Calculated properties

According to DFT-PBEsol, orthorhombic Tl₂Pd₃Se₄ (Fmmm) has a cell volume per atom of 23 A^3/atom.

According to DFT (LDA), α-CF4 (C2/c) (at 2 GPa) has a cell volume per atom of 10 A^3/atom. Measurements on CF4 (C2/c) at ambient pressure find a volume of 13.28 Å³/atom (diffraction).

According to MACE-MPA-0 (machine-learned potential), trigonal HfCo₂NiSi₅ (P3m1) (-1.6% [0001] uniaxial strain) has a cell volume per atom of 14 A^3/atom.

According to MS-B86bl, tetragonal Ta₂Sn (I4/mmm) has a cell volume per atom of 19 A^3/atom.

According to DFT-PBEsol, Mg2RuIn (P63/mmc) has a cell volume per atom of 19 A^3/atom.

According to DFT-HSE06, Ta3Co7MoAl (P3m1) (remark: doubtful) has a cell volume per atom of 14 A^3/atom.

At the PET-OMAD-S (machine-learned potential) level, tetragonal Li₄Sr₄Bi₃Sb (I4mm) (+0.75% [100] uniaxial strain) shows a cell volume per atom of 28 A^3/atom.

At the DFT-r2SCAN level, tetragonal MoCo₃Si₅ (I4̄m2) shows a cell volume per atom of 13 A^3/atom.

At the r2SCAN+rVV10 level, tetragonal Au₂CuSn (P4/mmm) shows a cell volume per atom of 17 A^3/atom.

According to DFT-PBEsol, Ag5SnSb (P4/mmm) has a cell volume per atom of 20 A^3/atom.

According to SevenNet-l3i5 (machine-learned potential), Ni3Pt4Cu (P4/mmm) has a cell volume per atom of 13 A^3/atom.

According to DFT-PBEsol, tetragonal BaCdAsF (P4/nmm) has a cell volume per atom of 23 A^3/atom.

At the r2SCAN+D3(BJ)-ATM level, monoclinic C₂H₆S₆ (P2₁/c) shows a cell volume per atom of 17 A^3/atom.

At the DFT-PBEsol level, NiAu2In3 (P3m1) shows a cell volume per atom of 20 A^3/atom.

At the DFT-PBEsol level, Nb8Os (I4/mmm) shows a cell volume per atom of 17 A^3/atom.

According to PET-OMat-S (machine-learned potential), Co2PtPd (Pmmm) has a cell volume per atom of 13 A^3/atom.

At the DFT-r2SCAN level, monoclinic ScMo₅ (C2/m) shows a cell volume per atom of 16 A^3/atom.

According to r2SCAN+D3(BJ), orthorhombic AtIBr₂ (Cmc2₁) (at p = 2 GPa) has a cell volume per atom of 34 A^3/atom.

According to DFT (LDA), Pt3PdCo4 (P4mm) has a cell volume per atom of 13 A^3/atom.

According to DFT-r2SCAN, orthorhombic AlNb₂Mo (Immm) has a cell volume per atom of 17 A^3/atom.

According to HISS, orthorhombic Ta₆W₅Nb (Immm) (-1% biaxial strain parallel to (001)) has a cell volume per atom of 17 A^3/atom.

At the SevenNet-l3i5 (machine-learned potential) level, VSe (P63/mmc) (remark: not the ground state) shows a cell volume per atom of 18 A^3/atom. Experimentally, it has a volume of 16.59 Å³/atom (diffraction).

According to SG4, L21 Ni₂CuSn has a cell volume per atom of 13 A^3/atom. In the lab, Ni2CuSn (Fm-3m) shows a volume of 13.05 Å³/atom (diffraction).

According to DFT-PBEsol, Na2PbBr4 (C2/m) has a cell volume per atom of 31 A^3/atom.